* AlGaO3 (R3c), +1.5% biaxial strain in (0001), no Poisson relaxation: DFT (PBEsol) calculated band gap 3.56 eV; vs measured: AlGaO3 (alloy, R-3c): band gap 6.45 eV (film, XPS energy-loss onset)
* MoW (Cmmm), +1.5% [100]/[001] shear strain: rev-vdW-DF2 density of states within about 0.2 eV of the Fermi level 0.542 states/eV per atom, energy relative to the unstrained cell 1.384 meV/atom, shear stress 1.875 GPa
* PdNa2C2 (P-3m1), +1.2% biaxial strain parallel to (0001): DFT (PBEsol) (remark: doubtful) static permittivity 12.8
* ZnPbCs2Br6 (P4/mmm), under 1.5 GPa pressure: DFT (PBE) lattice constant a 5.706 Å, lattice constant c 10.84 Å, density 4.790 g/cm³, mean distance to the nearest neighbour 2.915 Å
* Ruddlesden-Popper Ba2ZrO4 (I4/mmm), -3% uniaxial strain along [110]: rigid-ion Morse (force field) volume 16.8 Å³/atom; vs measured: unstrained Ba2ZrO4 (I4/mmm): volume 17.16 Å³/atom (diffraction)
* SrAl2HfO6 (R32), at 12 GPa: PBE0@PBE calculated band gap 6.57 eV
* wurtzite ZnS (P63mc), -0.5% uniaxial strain along [0001]: DFT (PBEsol) volume 19.1 Å³/atom; vs measured: unstrained ZnS (P63mc): volume 19.81 Å³/atom (diffraction)
* 2H-NbS2 (P63/mmc): r2SCAN+D3(BJ) volume 19.6 Å³/atom